First-principles data

Q: What does r2SCAN give for Pr2NiCoO6 [R-3] (remark: 4f moments left out)?
A: The largest atomic moment is 1.44 μB, the magnetisation is 0.31 T and the lead of parallel spins over the best other order is 40 meV per magnetic atom.

Task: estimate the r2SCAN result for EuNbVB6 [P6mm].
Answer: largest atomic moment 6.55 μB, magnetisation 0.00 T, size of the spin polarisation at Fermi level 0.0 % and lead of parallel spins over the best other order -19 meV per magnetic atom

Task: estimate the r2SCAN result for LaCo2Pt3 [Pmma].
Answer: largest atomic moment 1.94 μB and size of the spin polarisation at Fermi level 33 %

Q: What does r2SCAN give for Mg2ZnMn3O8 [C2/m] (remark: the magnetic order is undecided)?
A: The largest atomic moment is 3.28 μB, the magnetisation is 0.00 T and the lead of parallel spins over the best other order is -0.6 meV per magnetic atom.

Q: What does PBE give for GdAgTl [P6_3/mmc]?
A: The largest atomic moment is 7.09 μB, the magnetisation is 1.14 T, the size of the spin polarisation at Fermi level is 8 % and the lead of parallel spins over the best other order is 4 meV per magnetic atom.

Q: What does PBE give for CrVMoO7 [P-1]?
A: The largest atomic moment is 2.16 μB, the magnetisation is 0.00 T and the lead of parallel spins over the best other order is -24 meV per magnetic atom.

In experiments on Cr2GaN (P63/mmc), the ordered moment is 1.56 μB (for Cr, 6 K, neutron powder diffraction).
Task: estimate the PBEsol result for MAX-phase Cr2GaN.
Answer: largest atomic moment 1.00 μB, magnetisation 0.00 T, size of the spin polarisation at Fermi level 0.0 % and lead of parallel spins over the best other order -27 meV per magnetic atom

Task: estimate the r²SCAN+rVV10 result for RbMnCrTe2 [I-4m2].
Answer: largest atomic moment 4.14 μB, magnetisation 0.00 T and lead of parallel spins over the best other order -446 meV per magnetic atom